First-principles data

compound	space group	case	theory	result	experiment
Sc₅Fe₂In₄	Pbam, no. 55	-	DFT (PBE)	net magnetic moment μ 0.2 Bohr magnetons per atom	-
potassium triselenide (K₂Se₃)	Cmc2₁, no. 36	-1% equibiaxial strain in (010)	DFT-LDA	unit cell dimension a 7.302 Å; unit-cell parameter b 10.29 Å; length of lattice vector c 7.198 Å; ρ_calc 3.870 g/cm3; mean nearest-neighbour (NN) spacing 2.739 Å; minimum first-shell distance around K 3.202 Å	K2Se3 (Cmc21): a = 7.692, b = 10.408, c = 7.717 Å (diffraction, on the paper's own axes); unstrained K2Se3 (Cmc21): density = 3.31 g/cm³ (directly measured, not X-ray density)